Computed values

At the r2SCAN+rVV10 level, K2CdGeO4 (space group Pca2_1) shows a mean atomic volume of 16.3 Å3/atom.
According to DFT-PBEsol, Y6BeI12 (space group R-3) has a mean atomic volume of 36.8 Å3/atom.
At the r2SCAN+rVV10 level, BaSbO3 (space group R-3) shows a mean atomic volume of 15.2 Å3/atom.
At the r2SCAN+U level, Li6CuB4O10 (space group P-1) shows a mean atomic volume of 9.4 Å3/atom. As measured, Li6CuB4O10 (P1) has a volume of 9.40 Å³/atom (153 K, diffraction).
According to DFT-r2SCAN, YAg3OBr3Cl (space group P4/nmm) has a mean atomic volume of 22.5 Å3/atom.
At the DFT-r2SCAN level, PbPt4Rh3O8 (space group R-3m) shows a mean atomic volume of 12.8 Å3/atom.
According to HSE06+D3, WTeSe (space group C2/m) has a mean atomic volume of 21.7 Å3/atom.
According to DFT-r2SCAN, WFe2B2 (space group P4/mbm) has a mean atomic volume of 9.8 Å3/atom.
According to r2SCAN+rVV10, Si2AsP (space group R3m) has a mean atomic volume of 21.6 Å3/atom.
At the DFT-r2SCAN level, ScMgTiB6 (space group P6mm) shows a mean atomic volume of 9.4 Å3/atom.
At the r2SCAN+D4 level, PbBi3 (space group R-3m) shows a mean atomic volume of 34.8 Å3/atom.
According to r2SCAN+rVV10, TiTa2SbTe6 (space group Fmm2) has a mean atomic volume of 23.8 Å3/atom.
At the DFT-r2SCAN level, calcium polonide (space group P6_3/mmc) shows a mean atomic volume of 35.3 Å3/atom.
According to r2SCAN+D4, titanium monoselenide (space group P-6m2) has a mean atomic volume of 16.9 Å3/atom. Measurements on TiSe (P63/mmc) find a volume of 17.06 Å³/atom (diffraction).
According to DFT-r2SCAN, Zn2SiS2 (space group Imm2) has a mean atomic volume of 19.8 Å3/atom.
According to DFT-r2SCAN, Mg2CdV2O8 (space group Cmce) has a mean atomic volume of 11.8 Å3/atom.
At the DFT-PBEsol level, CaTiTa2V2Co2Ru3Sb6 (space group P3m1) shows a mean atomic volume of 19.1 Å3/atom.
At the DFT-r2SCAN level, Hf2Ni2AlAs (space group I-42d) shows a mean atomic volume of 16.7 Å3/atom.
At the DFT-r2SCAN level, Cs2WSe2S2 (space group Pnma) shows a mean atomic volume of 36.4 Å3/atom.
At the r2SCAN+rVV10 level, CsKHgGe (space group Ama2) shows a mean atomic volume of 36.5 Å3/atom.
At the DFT-r2SCAN level, Ag2BeSiO4 (space group P1) shows a mean atomic volume of 11.2 Å3/atom.
At the DFT-r2SCAN level, BeNb2O4 (space group P6_3/mmc) shows a mean atomic volume of 10.4 Å3/atom.
According to DFT-r2SCAN, Ti3V2O6 (space group C2/m) has a mean atomic volume of 10.2 Å3/atom.
At the DFT-r2SCAN level, cubic pyrochlore Cd2Re2O7 shows a mean atomic volume of 12.2 Å3/atom. As measured, it has a volume of 12.13 Å³/atom (diffraction).